r2SCAN+rVV10 gives NiSbZr in P6_3mc, #186 a volume of 18.1 Å^3/atom.

DFT (r2SCAN) gives Ta3Rh5 in Cmmm (+0.8% biaxial strain in the (001) plane) a volume of 15.3 Å^3/atom.

PET-OMat-S (machine-learned potential) gives TiRhP in F-43m a volume of 15.9 Å^3/atom.

hybrid DFT (HSE06) predicts that CdZn3SeTe3 in R3m (at 2 GPa) has a volume of 27.9 Å^3/atom.

HSE06+D3 gives N in P6_3/mmc, #194 (pressurized to 1 GPa) (remark: doubtful: two programs disagree under rVV10) a volume of 18.6 Å^3/atom.

Experimentally, unstrained CdTe (F-43m) has a volume of 34.01 Å³/atom (diffraction). DFT (PBEsol) predicts that wurtzite CdTe in P63mc (+2% biaxial strain in the (11-20) plane) has a volume of 34.9 Å^3/atom.

DFT (PBEsol) predicts that KP2RbZn2 in P-3m1, #164 has a volume of 24.6 Å^3/atom.

SOGGA11 predicts that AsBe4Na4P3 in Imm2, #44 has a volume of 18.5 Å^3/atom.

DFT (PBEsol) gives Cu3NbNi3Ru3Ta2 in P-1, #2 a volume of 13.0 Å^3/atom.

hybrid DFT (HSE06) predicts that CoAg5 in P4/mmm has a volume of 17.0 Å^3/atom.

DFT (PBEsol) predicts that K3NaS2 in P-4m2 has a volume of 30.7 Å^3/atom.

DFT-LDA gives Br4CaSr in P2/m, #10 a volume of 31.3 Å^3/atom.